GGA-PBEsol gives cubic nickel selenide in Fm-3m, #225 (at 3 GPa) an atomic volume of 14.4 Å³/atom. Experiment gives NiSe (P63/mmc) at ambient pressure a volume of 15.55 Å³/atom (diffraction).